Simulation summary

Ni (Fm-3m) was studied in DFT-LDA, where its total magnetic moment per atom equals 0.59 μ_B/atom. Experiment gives it a saturation moment per atom of 0.616 μB (fcc, ground state, T = 0).

Hf3N4 (I-43d) was studied in GLLB-SC, where its calculated band gap equals 3.69 eV. Experimentally, Hf3N4 (cubic (c-Hf3N4), I-43d) has a band gap of 1.8 eV.

ordered In₀.₅Ga₀.₅Se (R3m) was studied in PBE+D2, where its hole effective mass m_h* harmonically averaged over directions equals 0.121 mₑ.

Within r2SCAN meta-GGA, CdTe (cadmium(II) telluride) (-1% biaxial strain in the (001) plane) is found to have a calculated minimum direct band gap of 1.173 eV. In the lab, unstrained CdTe (F-43m) shows a band gap of 1.45 eV (bulk).

Within DFT (PBE), ordered W₀.₅Mo₀.₅N (P6₃/mmc) is found to have a density of states within about 0.2 eV of the Fermi energy of 0.362 states/eV per atom.

TaNSe (P21/c) (-1.6% uniaxial strain along [010]) was studied in r2SCAN meta-GGA, where its density of states within about 0.4 eV of the Fermi energy equals 0.122 states/eV per atom.

Within MACE-MPA-0 (machine-learned potential), L12 LaPd3 (Pm-3m) (remark: without LO-TO splitting) is found to have a highest optical phonon frequency at Γ of 128 cm⁻¹.

Within PET-OMat-S (machine-learned potential), Ag₃Ni (Pm3̄m) (on the lattice of PtAg3) is found to have a polycrystalline shear modulus in the Voigt-Reuss-Hill approximation of 22.96 GPa, an E_VRH of 62.41 GPa, a C11 of 88.67 GPa, a C12 of 66.23 GPa, a C44 of 36.94 GPa and a polycrystalline Poisson's ratio ν (Hill average) of 0.359.

ordered Ge₀.₅Si₀.₅O₂ (Cmmm) (+1% uniaxial strain along [100]) was studied in DFT (PBEsol), where its static dielectric constant ε_0 equals 12.5.

Within PBE+U, PtNiV2O6 (Pbam) is found to have a volume of 11.0 Å³/atom.

ordered Si₀.₅Ge₀.₂₅Sn₀.₂₅ (Pmm2) (+1.5% shear strain between [100] and [001]) was studied in PET-MAD-S 1.6 (machine-learned potential), where its lowest Γ-point phonon frequency excluding acoustic modes (imaginary reported as negative) equals 89.59 cm⁻¹.

ordered Sn₀.₅Si₀.₅O₂ (P3̄m1) was studied in SevenNet-0 (machine-learned potential), where its lowest Γ-point phonon frequency excluding acoustic modes (imaginary reported as negative) equals -248.9 cm⁻¹.

ordered PtSi₀.₂₅Ge₀.₇₅ (Pm) (-0.5% biaxial strain in the (100) plane) was studied in PET-MAD-S 1.6 (machine-learned potential), where its volume equals 16.1 Å³/atom.

CoFe (P-3m1) was studied in DFT (PBEsol) (remark: doubtful), where its volume equals 10.2 Å³/atom. Experiment gives CoFe (Pm-3m) a volume of 11.66 Å³/atom (diffraction).

GaBAs2 (R3m) (+3% biaxial strain in the (0001) plane) was studied in DFT (PBEsol), where its ε_⊥ (normal to the (0001) plane) equals -1.133 %.

Within DFT-LDA, Ir₃La (R3̄m) is found to have a density of states within about 0.4 eV of the Fermi energy of 0.883 states/eV per atom.

Within DFT (PBE), HgPbO3 (R32) (-2% biaxial strain in the (0001) plane) (remark: doubtful) is found to have a density of states within about 0.2 eV of the Fermi energy of 0.154 states/eV per atom.

ordered Hf₀.₅Zr₀.₅O₂ (Cmmm) (+1.6% uniaxial strain along [001]) was studied in DFT (PBEsol) (remark: without LO-TO splitting), where its highest optical phonon frequency at Γ equals 781 cm⁻¹.

Within DFT-LDA, a two-dimensional (2D) nanosheet of GeSb₂Se₄ is found to have a mean NN distance of 2.735 Å, a height difference Δz between the highest and lowest atoms of 10.19 Å, a lattice parameter along the a axis of 3.911 Å and a mean first-shell distance ⟨R⟩ for the Se site of 2.833 Å.

Within PET-MAD-S 1.6+D3(BJ) (machine-learned potential), InSc2AlN4 (P-4m2) (+1.5% biaxial strain in the (001) plane, other dimensions held) is found to have a strain energy per atom of 6.137 meV per atom and a mean biaxial stress (tension positive) of 4.692 GPa.

Within HSE06@PBE, HgMg₂S₂Se (Cm) is found to have a calculated minimum direct band gap of 2.659 eV.

Within HSE06@PBE, ordered WS₁.₅Se₀.₅ (P6̄m2) (P-6m2 order with 15% unlike pairs) is found to have a calculated band gap of 1.33 eV.

CsCl-type CsBr (Pm-3m) (+2.4% biaxial strain in the (110) plane, other dimensions held) was studied in PET-OMAD-S (machine-learned potential) (remark: without LO-TO splitting), where its highest optical phonon frequency at Γ equals 62 cm⁻¹. When unstrained CsBr (Pm-3m) is measured, the highest zone-centre phonon is 76.39 cm⁻¹ (measured phonon dispersion).

Al₂Ga₃As₂Sb₃ (Imm2) was studied in PBE+D3, where its ΔE_f equals -0.25 eV atom⁻¹.